First-principles data

compound & symmetry & case & expt. & theory & result \\
\hline
NaSc(SeO3)2 & Pnma & on the r2SCAN structure & optical gap = 5.5 eV (298 K, UV-vis diffuse reflectance) & HSE & theoretical band gap 5.38 eV \\
monoclinic Na$_6$OS$_8$Si$_3$ & P2$_1$/c, monoclinic & - & Na6OS8Si3 (monoclinic): band gap = 3.57 eV & vdW-DF3-opt2 & theoretical band gap 3.36 eV \\
Pd2HfGa & Fm-3m & - & - & SCAN & volume 15.9 Å³/atom \\
spinel CdCr$_2$O$_4$ & Fd-3m, cubic & - & a = 8.58 Å (spinel) & HSE06+D3 & lattice constant a 8.541 Å \\
Tl2CdSnSe4 & I-42m & on the r2SCAN+rVV10 structure & band gap = 1.32 eV (300 K, optical absorption) & G0W0 from HSE06 & theoretical least direct gap 1.65 eV \\
cotunnite-type CaH$_2$ & Pnma, orthorhombic & - & cohesive energy = 2.75 eV per atom & r2SCAN+rVV10 & cohesive energy 2.99 eV per atom \\
chalcopyrite AlCuS$_2$ & - & - & - & DFT-LDA & elastic constant C33 133 GPa; elastic constant C44 53.2 GPa; elastic constant C66 52.3 GPa \\
K2Zn(CN)4 & Fd-3m & - & volume = 22.41 Å³/atom (diffraction) & revPBE & volume 24.8 Å³/atom \\